[MACE-MPA-0 (machine-learned potential)] cubic Hf₄Zn₃SnO₁₂ [Im3̄]: formation energy from the elements = -2.73 eV atom⁻¹
[revTPSS] rhombohedral GaIn₃S₆ [R3], under biaxial strain of -3% in the (0001) plane: calculated band gap = 0.68 eV
[PBE] rhombohedral Bi₂AlIn [R3̄m]: volume per atom = 29.3 A^3/atom
[PBE] hexagonal Mn₂Ba₂Sb₂O [P6₃/mmc], under uniaxial strain of -1.5% in the [0001] direction, other dimensions fixed: mean density of states in a window of roughly ±0.4 eV centred on EF = 0.356 states/eV per atom, spin polarisation in the vicinity of the Fermi level = -22.30 %, highest spin moment of any atom = 4.128 μB, strain energy Es = 1.435 meV/atom, uniaxial stress (tension positive) = -1.009 GPa
[r2SCAN] cubic PtSTe [F4̄3m]: compression modulus = 51 GPa
[PBEsol] HgMn3S2Te2 [P3m1]: calculated band gap = 0.00 eV
[PET-OMat-S+D3(BJ) (machine-learned potential)] trigonal BiTe [P3̄m1], under biaxial strain of -0.5% in the (0001) plane: volume per atom = 33.8 A^3/atom; vs measured: unstrained BiTe (P-3m1): volume = 33.94 Å³/atom (diffraction)
[EAM (force field)] tetragonal Ag₆AuPd [P4/mmm], uniaxial strain ∥ [001]: -1%: volume per atom = 16.6 A^3/atom